Calculated properties

Q: What does r2SCAN+rVV10 give for Sc3Al3C2O5 (P63/mmc)?
A: The magnetization M is 0.00 μ_B/atom.

Task: estimate the r2SCAN meta-GGA result for IrInSr2O6 (C2/m, monoclinic).
Answer: volume 13.1 A^3/atom

Q: What does r2SCAN+rVV10 give for ScIn17N18 (R3m)?
A: The shear elastic modulus is 54 GPa and the Young's modulus E is 145 GPa.

Q: What does r2SCAN meta-GGA give for RuSb2O6(211) (P42/mnm, tetragonal)?
A: The work function Φ is 5.17 eV.

Task: estimate the r2SCAN meta-GGA result for AlPdO2 (R-3m, rhombohedral).
Answer: formation enthalpy -2.23 eV atom⁻¹

Task: estimate the r2SCAN, Reuss's bound at 300 K result for orthorhombic ZrSrO3 (Pnma, orthorhombic).
Answer: bulk modulus in the Reuss approximation at T = 300 K from the r2SCAN meta-GGA 154.0 GPa
When ZrSrO3 (Pnma) is measured, the bulk modulus is 157 GPa (powder, quoted from McKnight et al. and Knight and Bull).

Q: What does r2SCAN meta-GGA give for Hf2MoC3 (P63/mmc)?
A: The magnetization M is 0.00 μ_B/atom.

Task: estimate the r2SCAN meta-GGA result for Li2O (Pnma).
Answer: shear elastic modulus 51 GPa and Young's modulus E 126 GPa
Experimentally, Li2O (Fm-3m) has a Young's modulus of 140 GPa (ceramic).

Q: What does r2SCAN+rVV10 give for InPS (Pnma, orthorhombic)?
A: The calculated E_g is 0.73 eV.

Task: estimate the r2SCAN meta-GGA result for Al3Cs3OSe4S(100) (P-1, triclinic).
Answer: ionisation energy 4.63 eV

Q: What does r2SCAN meta-GGA give for wurtzite BeTe (temperature: 300)?
A: The c-axis κ_lat at 300 K from first-principles Boltzmann transport (r²SCAN) is 58.08 W m⁻¹ K⁻¹.

Q: What does HSE06 hybrid DFT give for Au3GdO6 (I41/a, tetragonal)?
A: The calculated E_g is 2.90 eV.

Task: estimate the r2SCAN meta-GGA result for RhTlSe2(0001) (R-3m, rhombohedral).
Answer: work function Φ 3.13 eV

Q: What does r2SCAN meta-GGA give for ZnBeSb4 (P41, tetragonal)?
A: The magnetization M is 0.00 μ_B/atom.

Q: What does r2SCAN meta-GGA give for Sc5S4Cl2 (P-3m1, trigonal) (spin-orbit: if heavy)?
A: The Allen-Dynes logarithmic average frequency ω_ln (r2SCAN, any SOC correction included) is 15.1 meV, the clean-limit London penetration depth (r2SCAN, with any spin-orbit correction) is 66 nm, the r2SCAN superconducting coherence length in the clean limit, including any spin-orbit correction is 37 nm, the relative width of the superconducting gap distribution on the Fermi surface in r2SCAN, with any spin-orbit coupling correction is 59 % and the λ_ep⟨(ħω)²⟩ in r²SCAN, including any correction for spin–orbit coupling is 330 meV².

Task: estimate the r2SCAN+rVV10 result for W2SnPbO8 (P21, monoclinic).
Answer: magnetization M 0.00 μ_B/atom

Q: What does r2SCAN meta-GGA give for GaMgLi(100) (Pnma, orthorhombic)?
A: The γ_surf is 0.64 J m-2.

Q: What does r2SCAN+U give for VNb3O5 (P-1, triclinic)?
A: The shear elastic modulus is 88 GPa and the Young's modulus E is 222 GPa.

Task: estimate the Boltzmann equation in r2SCAN result for rock-salt MgS (Fm-3m) (temperature: 300).
Answer: directionally averaged lattice contribution to the thermal conductivity at 300 K (DFT, r2SCAN) 17.0 W m⁻¹ K⁻¹, κ_lat along the lowest-conductivity axis (T = 300 K, BTE, r²SCAN) 17.01 W m⁻¹ K⁻¹, lattice thermal conductivity anisotropy ratio κ_max/κ_min at 300 K (BTE, r2SCAN) 1.00, ⟨Γ/ω⟩ (phonon BTE, r2SCAN, 300 K) 1.33 % and r2SCAN BTE coherent share of κ_lat at 300 K 1.19 %

Task: estimate the r2SCAN meta-GGA result for CrTl2LiF6(0001) (P-3m1, trigonal).
Answer: γ_surf 0.28 J m-2

Task: estimate the HSE06 hybrid DFT result for Ta2Sr3O8 (C2/c, monoclinic).
Answer: calculated E_g 5.67 eV

Task: estimate the r2SCAN+rVV10 result for Sn3Ca9Si4O16I8 (P1, triclinic).
Answer: volume 20.1 A^3/atom

Task: estimate the r2SCAN meta-GGA result for ordered K0.5Na0.5Au2 (F-43m, cubic).
Answer: density ρ 11.07 g/cm3, formation energy with respect to competing phases 12 meV per atom, energy of cohesion 2.94 eV atom⁻¹ and density of states at the Fermi level 0.26 per eV per atom

Task: estimate the a learned potential, on a structure that the potential relaxed and DFT didn't result for Ga2Mg2C5N10 (P-1, triclinic).
Answer: mean atomic volume of the structure optimised with a machine-learned potential and not with DFT 11.05 A^3/atom, MLIP formation energy (MLIP-relaxed structure, no DFT relaxation) -0.263 eV atom⁻¹ and MLIP energy above competing phases (MLIP-relaxed structure, no DFT relaxation) 177 meV per atom